Computed values

TiZrSi4 (Amm2), neutral Si vacancy (site 2 of 4), 30-atom cell, from the pure elements / r2SCAN meta-GGA / formation energy: 0.8 eV
MgNi (Pm-3m) / GGA-PBEsol / lattice constant a: 3.009 Å / density: 5.060 g/cm³ / mean distance to the nearest neighbour: 2.606 Å / shortest distance between two atoms: 2.606 Å
Ti2ZrHfSi4Ge4 (P2) / GGA-PBE / volume: 16 Å³/atom
CsCl-type RhMn / PET-OMat-S (machine-learned potential) / formation energy: -0.2 eV/atom
Sn3Ag4In5 (Cm) / PET-MAD-S 1.6 (machine-learned potential) / shear modulus (Hill average): 15.68 GPa / Young's modulus (Hill average): 43.10 GPa / highest zone-centre vibration of the computed cell: 167.2 cm⁻¹ / Poisson's ratio (Hill average): 0.375 / longitudinal speed of sound in a polycrystal: 3.082 km/s / transverse speed of sound in a polycrystal: 1.380 km/s
LaAl3, (0001) film, about 9 Å thick / PBE+D3(BJ) (remark: doubtful) / density of states within about 0.2 eV of the Fermi level: 0.541 states/eV per atom
L12 Ni3Fe / r2SCAN meta-GGA (remark: doubtful: it includes the strain energy of another functional's geometry) / energy of mixing from Fe and Ni in the Fm-3m structure: -314.8 meV/atom
Ni2YSi2 (I4/mmm) / GGA-PBEsol / lattice constant a: 3.926 Å / lattice constant c: 9.443 Å / density: 5.989 g/cm³ / mean distance to the nearest neighbour: 2.428 Å / shortest distance between two atoms: 2.278 Å; vs experiment: a = 3.959, c = 9.55 Å (diffraction)
Zn5SSe2Te2 (R3m) / GGA-PBEsol / volume: 24 Å³/atom
Al2YLaO6 (R32) / HSE06@PBE / computed band gap: 6.7 eV
sodium hexafluoroarsenate, (001) slab, about 8 Å thick (on the ordered crystal's own axes), with Br for the outermost F / DFT-LDA / ionization energy: 7.6 eV
Nb3WO8 (Pmmm) / GGA-PBE / formation energy: -2.4 eV/atom
YKF2I2 (R3m), Se on the I site (6-fold site), 1 in 8 / DFT-LDA (remark: doubtful) / net spin moment of the cell: 0.000 μB / largest spin moment on one atom: 0.000 μB
K2GeAs2 (Ibam), neutral As vacancy, 30-atom cell / GGA-PBEsol / mean outward shift of the defect site's first shell of neighbours: -0.154 Å / largest shift of a host atom: 0.243 Å
AuCu5Sn6 (P-3m1) / PW91 / density of states within about 0.4 eV of the Fermi level: 0.347 states/eV per atom
α-quartz GeO2 (P3221), (0001) surface, 5.7 Å film / HSEsol / electron affinity: 5.5 eV
Fe3Ge (Pm-3m), (111) surface, 6.2 Å film / DFT-LDA (remark: doubtful: it includes the strain energy of another functional's geometry) / surface energy: 2.1 J/m2
GeSc2Te4 (I-4m2), (100)-oriented surface, 14.6 Å film / GGA-PBEsol / mean distance to the nearest neighbour: 2.805 Å / distance between the film's outermost nuclei: 12.54 Å / shortest distance between two atoms: 2.731 Å
LiGaS2 (I-42d), (110) surface, 10.0 Å film / GGA-PBE / computed smallest direct gap: 2.731 eV; vs experiment: bulk LiGaS2 (orthorhombic Pna21): band gap 4.15 eV (single crystal, optical absorption)
Ag2NaLiO2 (C2/c) / GGA-PBE / lattice constant a: 11.24 Å / lattice constant b: 6.014 Å / lattice constant c: 5.833 Å
CoNiAl2 (P4/mmm), (110) surface, 6.1 Å film / GGA-PBE / work function: 4.8 eV
SnSi3Ge4 (P-43m) / r2SCAN meta-GGA / formation energy: 0.1 eV/atom
Al2CS (R3m), (11-20)-oriented surface, 5.2 Å film / GGA-PBEsol (remark: doubtful: it includes the strain energy of another functional's geometry) / surface energy: 1.4 J/m2
AlGa4Sb5 (Cm), neutral antisite Sb on the Ga sublattice (site 3 of 4), 30-atom cell / r2SCAN meta-GGA (remark: doubtful) / net spin moment of the cell: 0.444 μB / largest spin moment on one atom: 0.055 μB
ZrTiO4 (I41/a), (001) surface, 10.4 Å film / SevenNet-l3i5 (machine-learned potential) / surface energy: 0.7 J/m2
Na4PBr (R-3m), S on the Br site, 1 in 4 / PBE0 (remark: doubtful) / computed widest gap near the Fermi level: 0.911 eV / net spin moment of the cell: 0.000 μB / largest spin moment on one atom: 0.000 μB
PdIrGe2 (Pmc2_1) / r2SCAN meta-GGA / lattice constant a: 3.636 Å / lattice constant b: 6.265 Å / lattice constant c: 5.576 Å / density: 11.61 g/cm³ / mean distance to the nearest neighbour: 2.473 Å / shortest distance between two atoms: 2.468 Å
barium metal-I / GGA-PBEsol / density of states within about 0.4 eV of the Fermi level: 1.405 states/eV per atom / shear modulus (Hill average): 6.33 GPa / Young's modulus (Hill average): 15.47 GPa / elastic constant C11: 12.76 GPa / elastic constant C12: 7.52 GPa / elastic constant C44: 11.27 GPa; vs experiment: shear modulus 4.9 GPa (bcc), Young's modulus 13 GPa (bcc), C11 12.6 GPa (single crystal), C12 8 GPa (single crystal), C44 10 GPa (bcc)
germanium diselenide (Fdd2), (010)-oriented surface, 9.8 Å film / GGA-PBEsol / surface energy: 0.2 J/m2
titanium aluminide (P-6m2), (11-20)-oriented surface, 4.3 Å film / r2SCAN meta-GGA / work function: 3.8 eV
Ta2AsP (P-6m2), neutral Ta vacancy, 36-atom cell / PW91 / density of states within about 0.4 eV of the Fermi level: 0.372 states/eV per atom
BaNaP (P-62m), (10-10)-oriented surface, 6.8 Å film / GGA-PBE (remark: doubtful: it includes the strain energy of another functional's geometry) / surface energy: 0.6 J/m2